Simulation summary

Calculations on In<sub>2</sub>Co<sub>9</sub>Tm (space group P6<sub>3</sub>/mmc) with DFT-PBE yield a lattice parameter a of 4.937 angstrom and a unit-cell edge length c of 15.69 angstrom.
Calculations on MoWSe<sub>4</sub> (space group P2<sub>1</sub>/m) with PBE+D3(BJ) yield a lattice parameter a of 5.909 angstrom, a lattice constant b of 3.280 angstrom, a unit-cell edge length c of 12.62 angstrom, a theoretical density of 8.116 g/cc, an avg. NN distance r<sub>NN</sub> of 2.543 angstrom and an interaxial angle β in the conventional cell of 94.70 degrees.
As measured, InS (Pnnm) has a = 4.443, b = 10.642, c = 3.94 Å (diffraction, on the paper's own axes). With DFT-r2SCAN, we obtain for indium monosulfide (space group Pnnm) (remark: doubtful) a lattice parameter a of 4.715 angstrom.
Calculations on Mn<sub>3</sub>ScSr<sub>2</sub>O<sub>7</sub> (space group Pmmm) with PBE+U yield a lattice parameter a of 3.748 angstrom, a lattice constant b of 3.977 angstrom and a unit-cell edge length c of 11.64 angstrom.
Calculations on CuPt-ordered InGaAs2 (space group R3m) (+2.4% biaxial strain in the (0001) plane) with DFT-PBEsol yield a lattice parameter a of 4.255 angstrom, a unit-cell edge length c of 20.16 angstrom, a theoretical density of 5.269 g/cc, an avg. NN distance r<sub>NN</sub> of 2.520 angstrom, a distance from gallium to the closest atom in its first coordination shell of 2.451 angstrom and a longest Ga–neighbour distance in the first coordination sphere of 2.560 angstrom.
With DFT-r2SCAN, we obtain for Ru8CuAl7 (space group I4/mmm) (+1% biaxial strain in the (001) plane) a lattice parameter a of 8.510 angstrom, a unit-cell edge length c of 5.890 angstrom, a theoretical density of 8.261 g/cc, an avg. NN distance r<sub>NN</sub> of 2.576 angstrom, a distance from aluminum to the closest atom in its first coordination shell of 2.585 angstrom and a longest Al–neighbour distance in the first coordination sphere of 2.607 angstrom.
With DFT-r2SCAN, we obtain for Ni3Cu3Sn2 (space group R3m) (at 4.5 GPa) a lattice parameter a of 4.173 angstrom, a unit-cell edge length c of 20.54 angstrom, a theoretical density of 9.715 g/cc, an avg. NN distance r<sub>NN</sub> of 2.534 angstrom, a distance from copper to the closest atom in its first coordination shell of 2.520 angstrom and a longest Cu–neighbour distance in the first coordination sphere of 2.980 angstrom.
With DFT-PBEsol, we obtain for GeSc<sub>2</sub>SeTe<sub>3</sub> (space group Imm2) ([001] axis strained uniaxially by -0.75%) a lattice parameter a of 5.715 angstrom, a lattice constant b of 5.807 angstrom, a unit-cell edge length c of 11.14 angstrom, a theoretical density of 5.609 g/cc, an avg. NN distance r<sub>NN</sub> of 2.751 angstrom and a distance from germanium to the closest atom in its first coordination shell of 2.592 angstrom.
With DFT-PBE, we obtain for AlInN<sub>2</sub> (space group P3m1) (ordered P3m1 structure with 25% unlike-atom pairs) a lattice parameter a of 3.344 angstrom, a unit-cell edge length c of 10.96 angstrom, a theoretical density of 5.314 g/cc and an avg. NN distance r<sub>NN</sub> of 1.986 angstrom.
Calculations on Mn2AuIn (space group P4/mmm) (-1% biaxial strain in the (110) plane) with DFT-PBE yield a lattice parameter a of 3.410 angstrom, a unit-cell edge length c of 5.861 angstrom, a theoretical density of 10.28 g/cc, an avg. NN distance r<sub>NN</sub> of 2.756 angstrom, a distance from indium to the closest atom in its first coordination shell of 2.866 angstrom and a longest In–neighbour distance in the first coordination sphere of 2.931 angstrom.
With DFT-PBE, we obtain for SnSiO<sub>4</sub> (space group Cmmm) ((010) biaxial strain, ε = +3%) a lattice parameter a of 6.519 angstrom, a lattice constant b of 6.464 angstrom, a unit-cell edge length c of 3.067 angstrom, a theoretical density of 5.417 g/cc, an avg. NN distance r<sub>NN</sub> of 1.906 angstrom and a distance from silicon to the closest atom in its first coordination shell of 1.841 angstrom.
Experiment gives AgCrO2 (R-3m) a = 2.983, c = 18.499 Å (295 K, powder XRD) and a density of 6850 kg/m³, or 6.85 g/cm³. With DFT-PBE, we obtain for 3R-silver chromite (remark: not the ground state) a lattice parameter a of 3.017 angstrom, a unit-cell edge length c of 18.74 angstrom, a theoretical density of 6.472 g/cc and an avg. NN distance r<sub>NN</sub> of 2.036 angstrom.